r2SCAN run on beta-TeO3 finished: cell parameter a = 4.945 Å, c lattice constant = 13.08 Å, calculated density = 6.317 g/cm^3, mean nearest-neighbour distance = 1.917 Å, minimum distance from O to its nearest neighbors = 1.917 Å, longest center-to-vertex distance in the O coordination polyhedron = 1.917 Å; vs lab value: a = 4.9, c = 13.02 Å (powder X-ray diffraction), density = 5.07 g/cm³
PBEsol run on hexagonal Ga2S3, (11-20)-plane biaxial strain: -1% finished: cell parameter a = 6.368 Å, c lattice constant = 17.84 Å, calculated density = 3.718 g/cm^3, longest center-to-vertex distance in the Ga coordination polyhedron = 2.327 Å, lattice strain Δd/d0 of the (11-20) planes = 0.590 %; vs lab value: unstrained Ga2S3 (P61): a = 6.385, c = 18.04 Å (diffraction structure determination); unstrained Ga2S3 (β): density = 3.63 g/cm³ (300 K)
r2SCAN run on Ni6ZrSi4 (P-6m2, hexagonal) finished: cell parameter a = 6.524 Å, c lattice constant = 3.590 Å, calculated density = 6.975 g/cm^3, mean nearest-neighbour distance = 2.304 Å
r2SCAN run on bct Si (I4/mmm), +1.5% uniaxial strain along [001] finished: cell parameter a = 6.628 Å, c lattice constant = 3.899 Å, calculated density = 2.178 g/cm^3, mean nearest-neighbour distance = 2.356 Å, minimum distance from Si to its nearest neighbors = 2.356 Å, longest center-to-vertex distance in the Si coordination polyhedron = 2.379 Å; vs lab value: unstrained Si (phase not stated): density = 2.33 g/cm³ (77 K)
r2SCAN run on AlCu2Ag (P-6m2, hexagonal) finished: cell parameter a = 2.753 Å, c lattice constant = 8.459 Å, calculated density = 7.833 g/cm^3, mean nearest-neighbour distance = 2.595 Å
r2SCAN run on ZrSbSe (Immm, orthorhombic) finished: cell parameter a = 3.818 Å, b = 5.650 Å, c lattice constant = 13.12 Å, calculated density = 6.851 g/cm^3, mean nearest-neighbour distance = 2.736 Å
r2SCAN run on In4Ga3As7 (R3m) finished: cell parameter a = 4.187 Å, c lattice constant = 72.02 Å, calculated density = 5.435 g/cm^3, mean nearest-neighbour distance = 2.528 Å
r2SCAN run on CdCu2GeSeTe3 (Cm, monoclinic), (001)-plane biaxial strain: +0.75% finished: cell parameter a = 8.658 Å, b = 8.677 Å, c lattice constant = 7.220 Å, calculated density = 5.873 g/cm^3, mean nearest-neighbour distance = 2.520 Å, minimum distance from Te to its nearest neighbors = 2.568 Å
HSE06 run on AlGaCdSSe3 (P1, triclinic), (001)-plane biaxial strain: -1% finished: cell parameter a = 5.695 Å, b = 5.742 Å, c lattice constant = 6.720 Å, calculated density = 4.489 g/cm^3, mean nearest-neighbour distance = 2.369 Å, minimum distance from Cd to its nearest neighbors = 2.555 Å
HSE06 run on InHCl (I4/mmm, tetragonal) (remark: doubtful: two programs disagree under PBEsol) finished: cell parameter a = 4.447 Å, c lattice constant = 18.63 Å, mean nearest-neighbour distance = 2.119 Å, minimum distance from Cl to its nearest neighbors = 2.806 Å
PBEsol run on PrOF (P4/nmm) finished: cell parameter a = 3.507 Å, c lattice constant = 6.261 Å, calculated density = 7.586 g/cm^3, mean nearest-neighbour distance = 2.335 Å; vs lab value: PrOF (phase not stated): density = 6.4 g/cm³
PBEsol run on Sc4Bi2AsTe (Cmmm) finished: cell parameter a = 8.216 Å, b = 11.57 Å, c lattice constant = 4.069 Å, calculated density = 6.871 g/cm^3, mean nearest-neighbour distance = 2.822 Å
r2SCAN run on Cu2Rh4Zr5Hf (I4mm, tetragonal), (110)-plane biaxial strain: +3% finished: cell parameter a = 4.633 Å, c lattice constant = 19.81 Å, calculated density = 9.190 g/cm^3, mean nearest-neighbour distance = 2.821 Å, minimum distance from Cu to its nearest neighbors = 2.792 Å, longest center-to-vertex distance in the Cu coordination polyhedron = 3.412 Å
PBEsol run on Ti2Rh4SiGe (Cmmm) finished: cell parameter a = 5.546 Å, b = 7.091 Å, c lattice constant = 5.550 Å, calculated density = 9.253 g/cm^3, mean nearest-neighbour distance = 2.639 Å, minimum distance from Si to its nearest neighbors = 2.635 Å
PBEsol run on InSb-IV (Cmcm, orthorhombic), [100] axis strained uniaxially by +2.4% finished: cell parameter a = 6.165 Å, b = 6.216 Å, c lattice constant = 17.27 Å, calculated density = 7.124 g/cm^3, mean nearest-neighbour distance = 3.001 Å, minimum distance from In to its nearest neighbors = 3.013 Å; vs lab value: unstrained InSb (F-43m): density = 5.78 g/cm³ (300 K)
r2SCAN run on IrLiCs2Br6 (P-3m1, trigonal) finished: cell parameter a = 7.576 Å, c lattice constant = 6.432 Å, calculated density = 4.906 g/cm^3, mean nearest-neighbour distance = 2.789 Å
r2SCAN run on WCo3Al2 (P4/mmm), -1.5% biaxial strain in the (001) plane finished: cell parameter a = 2.699 Å, c lattice constant = 9.495 Å, calculated density = 9.952 g/cm^3, mean nearest-neighbour distance = 2.449 Å, minimum distance from Co to its nearest neighbors = 2.411 Å, longest center-to-vertex distance in the Co coordination polyhedron = 2.969 Å
r2SCAN run on Ga2In2AsP3 (R3m, rhombohedral), external pressure of 0.5 GPa finished: cell parameter a = 4.029 Å, c lattice constant = 40.38 Å, calculated density = 4.712 g/cm^3, mean nearest-neighbour distance = 2.382 Å, minimum distance from P to its nearest neighbors = 2.189 Å, longest center-to-vertex distance in the P coordination polyhedron = 2.457 Å
r2SCAN run on ordered Mg0.5Zn0.5Te (Pmc21, orthorhombic), (100)-plane biaxial strain: +2.4% finished: cell parameter a = 4.347 Å, b = 7.912 Å, c lattice constant = 7.469 Å, calculated density = 4.458 g/cm^3, mean nearest-neighbour distance = 2.713 Å, minimum distance from Mg to its nearest neighbors = 2.799 Å
r2SCAN run on AlPtSr2 (R3m, rhombohedral) finished: cell parameter a = 4.335 Å, c lattice constant = 25.12 Å, calculated density = 4.841 g/cm^3, mean nearest-neighbour distance = 2.909 Å, minimum distance from Al to its nearest neighbors = 2.503 Å, longest center-to-vertex distance in the Al coordination polyhedron = 2.503 Å
PBEsol run on SnCaBa2Se3S (Pm, monoclinic) finished: cell parameter a = 7.548 Å, b = 4.366 Å, c lattice constant = 7.633 Å, calculated density = 4.913 g/cm^3, mean nearest-neighbour distance = 3.000 Å, conventional-cell β = 109.3 deg
r2SCAN run on Ni2La3 (Fmmm, orthorhombic) finished: cell parameter a = 5.005 Å, b = 5.046 Å, c lattice constant = 20.59 Å, calculated density = 6.821 g/cm^3, mean nearest-neighbour distance = 2.986 Å, mean bond length at the Ni site for 8-fold coordination = 3.042 Å
r2SCAN run on SiO2 (Cc, monoclinic) finished: cell parameter a = 5.051 Å, b = 8.608 Å, c lattice constant = 8.280 Å, calculated density = 2.218 g/cm^3, mean nearest-neighbour distance = 1.608 Å, conventional-cell β = 91.97 deg; vs lab value: a = 18.54, b = 4.99, c = 23.83 Å (X-ray diffraction, on the paper's own axes), density = 2.3 g/cm³ (tridymite)
r2SCAN run on 2H-CuYO2 finished: cell parameter a = 3.531 Å, c lattice constant = 11.37 Å, calculated density = 4.991 g/cm^3, mean nearest-neighbour distance = 1.933 Å, minimum distance from O to its nearest neighbors = 1.816 Å, longest center-to-vertex distance in the O coordination polyhedron = 1.816 Å; vs lab value: a = 3.522, c = 11.42 Å (powder)